Within r²SCAN+U+rVV10, Au2Br6V (space group C2/c) is found to have a volume of 28 Å³/atom.

CeMgCu2 (space group P63/mmc) was studied in r2SCAN, where its volume equals 20 Å³/atom.

Within r²SCAN+rVV10, Al3Br12Nd (space group P3121) is found to have a volume of 35 Å³/atom.

Within r2SCAN, GeLiS7Y3 (space group P63) is found to have a volume of 20 Å³/atom.

Within r2SCAN, Cs2CeTe3O12 (space group R-3m) is found to have a volume of 16 Å³/atom.

SrPdScSe3 (space group Cmcm) was studied in r2SCAN, where its volume equals 23 Å³/atom.

Within r²SCAN+rVV10, Cu2MoSe4 (space group P-42m) is found to have a volume of 24 Å³/atom.

Within r2SCAN, MgIn2Ga6 (space group P6/mmm) is found to have a volume of 21 Å³/atom.

Br8Na2NpTl (space group P2/m) was studied in r²SCAN+rVV10, where its volume equals 33 Å³/atom.

Within r2SCAN, Al8Cu4Np (space group I4/mmm) is found to have a volume of 15 Å³/atom.

CuS2O5 (space group C2/c) was studied in r²SCAN+rVV10, where its volume equals 13 Å³/atom.

Y2NiPt3Al2 (space group P3m1) was studied in r2SCAN, where its volume equals 18 Å³/atom.

Au3Ga4IrLa2 (space group P-4m2) was studied in r2SCAN, where its volume equals 20 Å³/atom.

Ir3Sc2Si4Zn (space group P-4m2) was studied in r2SCAN, where its volume equals 16 Å³/atom.

Within r2SCAN, ScHfIn6 (space group P4/mmm) is found to have a volume of 22 Å³/atom.

LaMg4 (space group I4/m) was studied in r2SCAN, where its volume equals 26 Å³/atom.

Y2Ir3Si5 (space group Ibam) was studied in r2SCAN, where its volume equals 16 Å³/atom.

Within r2SCAN, arsenic dioxide (AsO2) (space group C2/c) is found to have a volume of 10 Å³/atom. As measured, AsO2 (Pnma) has a volume of 13.63 Å³/atom (diffraction).

Within r²SCAN+rVV10, InGa2AlSe6 (space group C2/c) is found to have a volume of 24 Å³/atom.

Within r2SCAN, V3WCr2 (space group P4/mmm) is found to have a volume of 13 Å³/atom.

Within r2SCAN, CdK2O6Se2 (space group R-3m) is found to have a volume of 16 Å³/atom. In experiments on it, the volume is 16.14 Å³/atom (298 K, diffraction).

AlAuCr4S8 (space group F-43m) was studied in r2SCAN, where its volume equals 18 Å³/atom.

Within r²SCAN+rVV10, C14H32N2O8P2 (space group P-1) is found to have a volume of 9 Å³/atom.

AlRhSc2 (space group F-43m) was studied in r2SCAN, where its volume equals 17 Å³/atom.